First-principles data

Formula & Symmetry & expt. & Theory & Result \\
\hline
VO$_2$F & Cc & - & r²SCAN & static relative permittivity 11.7 \\
LiSbS2 & Pmn21 & - & HSE06 & heat of formation -0.69 eV/atom \\
orthorhombic RbCaF$_3$ & - & - & vdW-DF3-opt2 & total magnetic moment per atom 0.00 μB per atom \\
Sc$_3$Ga$_5$O$_{12}$ & Pc & - & r²SCAN & total magnetic moment per atom 0.00 μB per atom \\
YBeI & P$\bar{3}$m1 & - & r²SCAN+rVV10 & V/N 26.2 Å³/atom \\
Lu2O2S & P-3m1 & - & r²SCAN & total magnetic moment per atom 0.00 μB per atom \\
AgTaO$_3$ & R$\bar{3}$c & AgTaO3 (R3c): volume 12.10 Å³/atom (diffraction) & HSE06 & V/N 12.2 Å³/atom \\
KH2Cl3 & Pmmn & - & r²SCAN+rVV10 & heat of formation -1.19 eV/atom \\
β-GaO(OH) & Pmn2$_1$ & GaO(OH) (Pnma): band gap 4.9 eV (nanostructure, UV-vis absorption) & DD-r²SCANH with spin-orbit coupling & calculated energy band gap 6.63 eV \\
AcTe$_2$S & Cmcm & - & r²SCAN+rVV10, for the best-conducting or the mean polarisation & lowest plasmon energy (best-conducting or mean polarization) 3.39 eV \\
SbI$_3$ & C2/m & SbI3 (R-3): size of the birefringence 0.46 (single crystal, at 700 nm, 295 K, uniaxial negative), refractive index 2.78 (at 589 nm, 298 K) & r²SCAN, of the electrons alone & optical anisotropy Δn 0.541; refractive index (RI) 2.559 \\
LiSH & R3m & LiSH (phase not stated): formation enthalpy -254.4 kJ/mol & r²SCAN+rVV10 & heat of formation -0.81 eV/atom \\
SrPdP & P6$_3$/mmc & - & r²SCAN & V/N 22.1 Å³/atom \\
AgAsS2 & Cmc21 & AgAsS2 (smithite, C2/c): refractive index 3.27 (at 589 nm, single value for biaxial crystal); AgAsS2 (trechmannite, R-3): size of the birefringence 0.05 (at 589 nm) & r²SCAN, of the electrons alone, at long wavelengths & optical anisotropy Δn 0.469; refractive index (RI) 3.200 \\
LiY$_2$Zn$_2$ & P4/mbm & - & r²SCAN & mass density 4.51 g cm⁻³; signed distance to the hull of all other phases (positive above) 71 meV per atom; cohesive energy 2.79 eV/atom; Fermi-level density of states 0.83 per eV per atom \\
LiTbW$_2$O$_8$ & C2 & - & r²SCAN & optical permittivity ε$_{opt}$ 3.87; lowest optical phonon frequency at Γ 50 cm⁻¹; maximum phonon frequency ω$_{max}$ at Γ (with NAC) 929 cm⁻¹; average polar-mode frequency ⟨ω⟩ 73 cm⁻¹ \\
NaH$_2$S(SeH) & Pmc2$_1$ & - & r²SCAN & ε$_{elec}$ from r2SCAN 3.13 \\
SrIrAl$_3$ & I4mm & - & r²SCAN & total magnetic moment per atom 0.00 μB per atom \\
1212-type TlSr$_2$CaCu$_2$O$_7$ & - & - & r²SCAN+rVV10 & charge-current spin polarization P$_j$ (majority spin positive) 0.0 %; root mean square Fermi velocity 4.56 10⁵ m/s; minimum plasma frequency over all directions 0.54 eV; ρλ 37.8 10⁻¹⁶ Ω m²; resistivity times electron mean free path along the axis where the product is smallest 26.2 10⁻¹⁶ Ω m²; resistivity scaling figure of merit ρ$_0$ × λ (worst axis) 348.1 10⁻¹⁶ Ω m² \\
Tl$_2$MgCl$_2$ & P$\bar{3}$m1 & - & r²SCAN+rVV10 & charge-current spin polarization P$_j$ (majority spin positive) 0.0 %; root mean square Fermi velocity 8.69 10⁵ m/s; minimum plasma frequency over all directions 0.25 eV; ρλ 18.5 10⁻¹⁶ Ω m²; resistivity times electron mean free path along the axis where the product is smallest 12.4 10⁻¹⁶ Ω m²; max. eigenvalue of the ω$_p$ tensor 6.20 eV \\
vacancy-ordered double perovskite Rb$_2$ZrCl$_6$ & - & density 2.94 g/cm³ (298 K) & r²SCAN+rVV10 & mass density 3.10 g cm⁻³; signed distance to the hull of all other phases (positive above) -133 meV per atom; cohesive energy 4.07 eV/atom \\
Ba$_2$HgWO$_6$ & I4/m & - & HSE06 & calculated E$_g$ (direct) 3.78 eV; bandgap calculated with spin–orbit coupling (SOC) 3.29 eV; mass density 8.38 g cm⁻³; signed distance to the hull of all other phases (positive above) 79 meV per atom \\
La2AgPaO6 & P63/mmc & - & r²SCAN & mass density 7.23 g cm⁻³; cohesive energy 6.76 eV/atom \\
MgGa$_2$ & Cmmm & MgGa2 (P63/mmc): volume 19.01 Å³/atom (diffraction) & r²SCAN & V/N 18.1 Å³/atom \\